DFT results

Q: What does PBEsol+U give for CuAgSb₂O₄ (space group Pmn2₁)?
A: The harmonic mean of the directional hole effective masses is 3.033 m₀.

Task: estimate the DFT-r2SCAN result for Zn₅HgSe₃Te₃ (space group P3m1) (pressurized to 1.5 GPa).
Answer: unit-cell parameter a 4.176 angstrom, unit-cell edge length c 20.67 angstrom, D_calc 6.100 g cm⁻³, average nearest-neighbor distance 2.511 angstrom, shortest Hg–neighbor distance in the first coordination shell 2.639 angstrom and longest center-to-vertex distance in the Hg coordination polyhedron 2.769 angstrom

Task: estimate the rev-vdW-DF2 result for V₂CrS₄Se₂ (space group P3m1) ((0001) biaxial strain, ε = +1.5%).
Answer: computed band gap 0.00 eV

Q: What does DFT-r2SCAN give for BaAuN (space group C2/c)?
A: The atomic volume is 23.0 Å³ per atom.

Q: What does HSE06+D3(BJ) give for C₈H₁₈N₂O₄ (space group C2/m) (pressurized to 4 GPa)?
A: The wavenumber of the lowest-lying optical phonon at the Brillouin zone centre (negative if imaginary) is -114.4 cm⁻¹.

Task: estimate the vdW-DF-cx result for CoNiAl₂ (space group Pmma) ((010) biaxial strain, ε = +1%).
Answer: density of states within about 0.2 eV of the Fermi energy 0.527 states/eV per atom

Q: What does DFT-PBEsol give for Y₂Mn₃FeSi₄ (space group P4̄m2) ([001], [110] shear strain component = +4.5%)?
A: The average nearest-neighbor distance is 2.431 angstrom, the shortest Si–neighbor distance in the first coordination shell is 2.288 angstrom and the longest center-to-vertex distance in the Si coordination polyhedron is 2.473 angstrom.

Task: estimate the r²SCAN-L result for MnAu5 (space group Pmmn) (no spin).
Answer: R at 589 nm 69.53 %, optical constant n at 589 nm 2.868, extinction coefficient k at 589 nm 4.764, optical constant n at 193 nm 1.365 and extinction coefficient k at 193 nm 1.601

Task: estimate the DFT-r2SCAN result for iridium monophosphide (space group Pnma).
Answer: D_calc 12.81 g cm⁻³, average nearest-neighbor distance 2.318 angstrom, unit-cell parameter a 5.562 angstrom, b-axis lattice constant 3.627 angstrom, unit-cell edge length c 5.735 angstrom and average Ir-site bond length (6 nearest neighbors) 2.488 angstrom

Task: estimate the DFT-r2SCAN result for PdB (space group I4₁/amd) (keeping the CoB lattice).
Answer: compression modulus 820 GPa

Task: estimate the DFT-r2SCAN result for Ru₂AgCu₅ (space group P3m1) (uniaxial strain ε = +1.5% along [0001]).
Answer: density of states within about 0.2 eV of the Fermi energy 0.740 states/eV per atom, strain energy 1.892 meV per atom and applied uniaxial stress (σ > 0 for tension) 3.266 GPa

Q: What does DFT-PBEsol give for L12 VCo₃ ((001) biaxial strain, ε = +0.8%)?
A: The atomic volume is 10.5 Å³ per atom.
When unstrained VCo3 (P6/mmm) is measured, the volume is 11.21 Å³/atom (diffraction).